CN2Ti3 (C2/m), (001) biaxial strain, ε_∥ = -3%, ε_⊥ = 0 / PET-OMat-S (machine-learned potential) / E_strain: 37.43 meV per atom / avg. in-plane stress (+ = tension): -21.82 GPa
C2Hf3N2Ti (P4mm) / GGA-PBE / volume per atom: 12 Å³ per atom
Hf2Mn4VW (R-3m) / PET-OMat-S (machine-learned potential) / min. optical phonon freq. at Γ (imag. as negative): 121.0 cm⁻¹
plattnerite (O2Pb), uniaxial strain ∥ [110]: +0.8% / GGA-PBE (remark: without LO-TO splitting) / ω_max(Γ): 575 cm⁻¹; vs experiment: unstrained O2Pb (P42/mnm): highest zone-centre phonon = 653 cm⁻¹ (Raman)
N8Si5Ti (R-3m) / MACE-MPA-0 (machine-learned potential) / volume per atom: 9 Å³ per atom
Al2InO6Sc (R3), (0001) biaxial strain, ε_∥ = -3%, ε_⊥ = 0 / PET-OMAD-S (machine-learned potential) / E_strain: 32.12 meV per atom / avg. in-plane stress (+ = tension): -18.40 GPa
HfZrMo4 (F-43m), at 5 GPa / r²SCAN+D3(BJ)-ATM+SOC / density of states within about 0.2 eV of the Fermi energy: 0.497 states/eV per atom
C2NTa3W3 (P3) / GGA-PBEsol / density of states within about 0.2 eV of the Fermi energy: 0.391 states/eV per atom